Task: estimate the PBEsol result for ordered Fe5Al0.5Ga2.5 (#71).
Answer: net moment 1.23 μB per atom

Task: estimate the r2SCAN+SOC result for Ag3Pd2Sn intermetallic (#5).
Answer: density of states within about 0.2 eV of the Fermi level 0.326 states/eV per atom

Q: What does HSEsol give for beta-Ga2Se3 (Cc) (-2% uniaxial strain along [001])?
A: The calculated smallest direct gap is 2.000 eV.
In the lab, unstrained Ga2Se3 (Cc) shows a band gap of 2.28 eV (optical absorption edge).

Q: What does SevenNet-0 (machine-learned potential) give for gadolinium yttrium gallium oxide (GdY3Ga4O12) (#6)?
A: The volume is 11.5 Å³ per atom.

Q: What does r2SCAN give for Y5CoAu4 (P4/mmm)?
A: The density of states within about 0.2 eV of the Fermi level is 0.621 states/eV per atom, the spin polarisation near the Fermi level is 0.40 % and the largest spin moment on one atom is 1.577 μB.

Q: What does HSE06+D3 give for SnCl3Br (#31) (remark: doubtful: two programs disagree under rev-vdW-DF2)?
A: The lattice constant a is 8.072 Å.

Q: What does r2SCAN give for Ba2MnB2O6 (#12) (spins alternating (110) planes)?
A: The volume is 12.9 Å³ per atom.

Q: What does HSE06 give for SrAu2Al2 intermetallic (#129)?
A: The density of states within about 0.2 eV of the Fermi level is 0.367 states/eV per atom.

Task: estimate the CHGNet 0.3.0 (machine-learned potential) result for zinc manganese chromium oxide (ZnMn2CrO6) (#146).
Answer: lowest optical phonon at the zone centre (negative if imaginary) -134.0 cm⁻¹

Q: What does HSEsol give for Li2BaSnSTeSe2 (#8)?
A: The calculated smallest direct gap is 2.210 eV.

Task: estimate the r2SCAN result for zirconium gallium boride (Zr2GaB) (#166) (+0.5% biaxial strain in the (11-20) plane).
Answer: calculated band gap 0.00 eV

Task: estimate the HSE06 result for lithium aluminum sulfide (LiAlS2) (#122).
Answer: elastic constant C13 42.83 GPa, elastic constant C33 68.51 GPa, elastic constant C44 37.83 GPa, Poisson's ratio (Hill average) 0.286, longitudinal speed of sound in a polycrystal 6.301 km/s and transverse speed of sound in a polycrystal 3.451 km/s